First-principles data

compound, symmetry, system, functional, remark, result, measured
RbInTeSe, Ima2, -, r2SCAN+rVV10, -, net magnetization 0.0 μB per atom, -
Au7Cu11Si2(0 0 1), "P1, #1", -, the study of adsorption in BEEF-vdW (on RPBE's structures), -, BEEF-vdW ensemble spread of the H* binding energy 0.10 eV; BEEF-vdW ensemble spread of the O* binding energy 0.19 eV; spread of the difference between the H* and O* binding energies across the BEEF-vdW ensemble 0.23 eV, -
Ba4HfBi4, P-43n, elements: metals, r2SCAN+rVV10, another defect is cheaper, lowest E_f (antisite pair) 3.29 eV, -
N16Sc7Ta8, "R-3m, #166", -, DFT (r2SCAN), -, volume 11 Å3/atom, -
ordered CdSe0.2S0.8, "R3m, #160", interstitial Ag (Ag_i), r2SCAN+rVV10, -, ΔV on adding one Ag atom 19.7 Å3; M_tot(host cell + one Ag atom) − M_tot(host cell) 0.00 Bohr magnetons, -
HoScSe, "P4/nmm, #129", -, DFT (r2SCAN), -, volume 24 Å3/atom, -
MoN5Si2Ta, "P-6m2, #187", -, DFT (r2SCAN), -, calculated bandgap 0.0 eV, -
CsCl-type CsI, Pm-3m, -, "TDDFT on the F centre (PBE0, in an embedded cluster)", -, TDDFT mean energy of the F-centre absorption band 1.98 eV; lowest F-center absorption energy (TDDFT) 1.98 eV; F-center band splitting (TDDFT) 0.00 eV, -
δ-hafnium(III) nitride, -, -, DFT (r2SCAN), -, E_surf for the lowest-energy termination of the most easily formed face 1.61 J/m^2; work function Φ for the most stable facet and termination 2.10 eV, -
As4Ni3Th3, "I-43d, #220", -, hybrid DFT (HSE06), -, calculated minimum vertical gap between the valence and conduction bands 1.62 eV, -
AlBaO6SrTa, "F-43m, #216", -, hybrid DFT (HSE06), -, calculated minimum vertical gap between the valence and conduction bands 5.25 eV; calculated electronic band gap Eg with SOC included 5.15 eV; ρ 7.20 g/cm3; decomposition energy (negative if stable) 19 meV atom⁻¹, -
AsCu11(0001), "P-3m1, #164", -, RPBE, relaxed again to a volume 8% larger than its try's, RPBE ΔE_ads(*H) -0.08 eV; E_ads of CH3 (RPBE) 1.27 eV; DFT-RPBE adsorption energy of atomic hydrogen minus that of CH3 -1.35 eV, -
aluminum orthophosphate-31, "R-3, #148", -, DFT (r2SCAN), -, volume 18 Å3/atom, "AlPO4 (P3221): volume 12.88 Å³/atom (298 K, diffraction)"
Na23Nb8O32, Cm, -, DFT (r2SCAN), -, volume 12 Å3/atom, -
Mg16Se13S3, P63/mmc, -, DFT (r2SCAN), -, modulus of rigidity (G) 39 GPa; elastic modulus 98 GPa, -
HfOs4Sc2Ta(11-23), "R-3m, #166", -, DFT (r2SCAN), -, surface energy per unit area 3.0 J/m^2, -